Simulation summary

- niobium tungsten molybdenum carbide (NbW₂Mo₃C₆) in P3m1, No. 156, +3% [112̄0] uniaxial strain: r²SCAN volume 10.8 Å³ per atom
- cesium osmium bromide (Cs₂OsBr₆) in Fm3̄m, No. 225: PBEsol density 5.280 g/cm³, mean distance to the nearest neighbour 2.760 Å, lattice constant a 10.56 Å, mean distance from the Cs site to its 12 nearest neighbours 3.736 Å; vs measured: a = 10.576 Å (single crystal, 80 K, single-crystal X-ray diffraction)
- ordered AlP₀.₈Sb₀.₁As₀.₁ in Pm, No. 6: PBE mean distance from the Al site to its 4 nearest neighbours 2.426 Å
- cadmium tantalum oxide (CdTaO₃) in Pm3̄m, No. 221, cell parameters taken from HgTaO₃: PBE density of states within about 0.2 eV of the Fermi level 0.399 states/eV per atom
- ordered Ca₀.₅Sr₀.₅NbO₃ in P4/mmm, No. 123: MACE-MPA-0 (machine-learned potential) bulk modulus 182 GPa
- Ti2CrCN2 in P3m1: MACE-MPA-0 (machine-learned potential) lowest optical phonon at the zone centre (negative if imaginary) 116.5 cm⁻¹
- ZrSiO₄ in P6₃mc, No. 186, (0001) plane strained biaxially by +2%: PBEsol strain normal to the (0001) plane -2.557 %
- lead tin oxide (PbSnO₃) in P4mm, No. 99, 4 GPa: PBE theoretical band gap 1.25 eV; vs measured: PbSnO3 (Fd-3m) at ambient pressure: band gap 2.8 eV (powder, UV-vis diffuse reflectance)
- B₄N₃P in R3̄m, No. 166: r2SCAN+D3(BJ) theoretical smallest direct gap 3.213 eV
- Au-Bi compound AuBi₃ in P4/mmm, No. 123, 3 GPa: PBEsol change in volume -4.642 %
- ordered ZnS₀.₅Se₀.₂₅Te₀.₂₅ in P3m1, No. 156, +3% [0001] uniaxial strain: PBEsol (remark: doubtful: the gap is so narrow that the bands may be crossed or inverted) theoretical band gap 0.10 eV
- h-BN in P6₃/mmc, No. 194, 1 GPa: GFN1-xTB (tight binding) (remark: doubtful) hole mass (harmonic mean over directions) 1.204 m_e
- tin tungsten oxide (SnWO₅) in Pmc2₁, No. 26: PBEsol electron effective mass 1.28 electron masses
- cubic CsPbBr₃, applied [110]–[001] shear of +1.8%: PBE energy relative to the unstrained cell 0.150 meV/atom, shear stress 0.079 GPa
- ordered PbHf₀.₅Ti₀.₅O₃ in Fm3̄m, No. 225, (001) plane strained biaxially by +1%: MACE-MPA-0 (machine-learned potential) volume 13.6 Å³ per atom
- ordered Sn₀.₂₅Ge₀.₇₅S in Pm, No. 6: rev-vdW-DF2 lattice constant a 4.310 Å, lattice constant b 3.763 Å, lattice constant c 10.74 Å, density 4.432 g/cm³, mean distance to the nearest neighbour 2.482 Å, β of the conventional cell 90.19 °
- Sc-Hf-Nb compound ScHf₂Nb in Pmm2, No. 25: MS2 theoretical band gap 0.00 eV
- 2H-WTe₂, (0001) plane strained biaxially by +2.4%: GW (G0W0@PBEsol) theoretical band gap 0.88 eV; vs measured: WTe2 (1T' monolayer, Pmn21): band gap 0.06 eV (monolayer, film, ARPES)
- ordered Ga₀.₂₅In₀.₇₅N in P4̄3m, No. 215: PBE volume 14.9 Å³ per atom
- In2GaAlO6 in R3: SevenNet-0 (machine-learned potential) volume 11.2 Å³ per atom
- Hf3NbO8 in Pmm2, -0.75% uniaxial strain along [001]: optB88-vdW theoretical band gap 0.00 eV
- GeSb₂Te₄ in R3m, No. 160: LDA formation energy -0.10 eV per atom; vs measured: GeSb2Te4 (phase not stated): formation enthalpy -92 kJ/mol
- scandium carbide (Sc₂C) in P3̄m1, No. 164: r²SCAN volume 18.1 Å³ per atom
- GePbCSn in P3m1: MS2 density of states within about 0.2 eV of the Fermi level 0.299 states/eV per atom
- tantalum vanadium oxide (TaVO₅) in Pm, No. 6, 6 GPa: HSE06 theoretical band gap 1.97 eV
- platinum palladium nickel germanide (PtPdNi₂Ge₄) in Pm, No. 6, (001) plane strained biaxially by -1%: PBEsol volume 14.4 Å³ per atom
- calcium copper phosphide (Ca₂Cu₆P₅) in I4/mmm, No. 139, (001) plane strained biaxially by -1%: AM05 density of states within about 0.4 eV of the Fermi level 0.212 states/eV per atom
- PbSiGe₂ in R3m, No. 160, (112̄0)-plane biaxial strain: -3%, cell clamped out of plane: PBE theoretical band gap 0.00 eV
- ordered Ge₁.₅Si₁.₅N₄ in Cc, No. 9, (001) plane strained biaxially by +1.2%: PBE volume 11.9 Å³ per atom
- SrCu2Sb2 in P-3m1: SevenNet-l3i5 (machine-learned potential) formation energy -0.32 eV per atom
- ordered Ge₀.₇₅Si₀.₂₅ in R3m, No. 160, (101̄0) plane strained biaxially by -1%: PBE (remark: without LO-TO splitting) highest zone-center phonon 392 cm⁻¹
- Cr2P in I41/amd: PBE (remark: doubtful) density 5.892 g/cm³, mean distance to the nearest neighbour 2.353 Å, lattice constant a 4.565 Å, lattice constant c 7.300 Å, mean distance from the Cr site to its 5 nearest neighbours 2.357 Å